(113) tetragonal BaMg6Si2 surface in P4/mmm
functional: r2SCAN
surface energy: 0.7 J m⁻²

orthorhombic Sr3Sn2O7 in Cmcm
functional: HSE06 with spin-orbit coupling where it matters, over all directions
conduction-band effective mass: 0.41 m₀

monoclinic Cu2SnSe2S in Cc
functional: r2SCAN+rVV10
magnetic moment per atom: 0.0 μB/atom

InGaO2 in R-3m, interstitial Co
functional: r2SCAN
remark: may include the filling of a band
interstitial cobalt binding energy: -2.22 eV

(105) tetragonal Pt3Sb surface in I4/mmm
functional: r2SCAN
surface energy: 1.0 J m⁻²

tetragonal PtPb2 in I4/mcm
functional: r2SCAN+rVV10
ρ_calc: 14.43 g/cc
E_coh: 4.28 eV per atom
N(E_F): 0.46 per eV per atom

tetragonal TaNbN in P4/nmm
functional: r2SCAN
rigidity modulus: 111 GPa
elastic modulus (E): 294 GPa

(110) tetragonal NiTaO4 surface in I41md
functional: r2SCAN
surface energy: 1.1 J m⁻²

monoclinic barium hexathiodiphosphate(IV) (Ba2P2S6) in P21/c
functional: HSE06
volume per atom: 27 Å³/atom
observed: volume = 25.44 Å³/atom (diffraction)

orthorhombic Sc23Al40SbO96 in C222
functional: r2SCAN
E_f: -3.4 eV per atom

DyPdIn5 in P4/mmm, (112) surface
functional: r2SCAN
remark: on (112), nearest to Dy and In
activation barrier E_a for H2S(ads) dissociation calculated with the r2SCAN functional: 0.37 eV
r2SCAN transition-state energy for H2S dissociation: -0.298 eV

orthorhombic BaPd4B in Pnma
functional: MS2
ρ_calc: 9.32 g/cc
N(E_F): 0.24 per eV per atom

triclinic Ag16In8Al8PoSe31 in P1
functional: HSEsol
volume per atom: 26 Å³/atom

(10-11) trigonal Pd6S surface in P-31c
functional: r2SCAN
surface energy: 1.4 J m⁻²

monoclinic Mg2CdSe3 in Cc
functional: r2SCAN+rVV10
volume per atom: 27 Å³/atom

monoclinic CuSn3Ge8Te12 in Cm
functional: r2SCAN+rVV10
computed band gap: 0.0 eV

triclinic Ba7Sr8TaO4(O2)14 in P1
functional: r2SCAN
remark: the magnetic order is undecided
maximum local magnetic moment: 0.66 μB
magnetisation μ_0M: 0.02 T
lowest energy among non-FM spin configurations, referenced to FM: 0.0 meV per magnetic atom

rhombohedral Bi3AsTe3 in R3m
functional: HSE06
computed band gap: 0.2 eV

hexagonal niobium monoarsenide (NbAs) in P-6m2, (10-10)-oriented surface
functional: r2SCAN
surface energy: 2.2 J m⁻²

(210) orthorhombic NiRhAs surface in Pnma, slab: large
functional: the study of adsorption in BEEF-vdW (on RPBE's structures)
BEEF-vdW error estimate for E_ads(C): 0.32 eV
σ(E_ads) of CH3 from the BEEF-vdW ensemble: 0.16 eV
Bayesian error estimate (BEEF-vdW) for the difference in carbon and CH3 adsorption energies: 0.25 eV

orthorhombic La3Pd4Al4 in Immm
functional: r2SCAN
ρ_calc: 6.94 g/cc
decomposition energy (negative if stable): -14 meV atom⁻¹
E_coh: 4.74 eV per atom
N(E_F): 0.44 per eV per atom

triclinic Ni2Zn13 in P-1
functional: r2SCAN
magnetic moment per atom: 0.0 μB/atom

(10-12) trigonal CaHf2P3 surface in P-3m1
functional: RPBE
N adsorption energy (RPBE): 0.51 eV

(110) rutile titanium(IV) oxide surface in P42/mnm
functional: r2SCAN+rVV10
ionization energy: 7.6 eV
observed: ionisation energy = 8.2 eV ((110) face)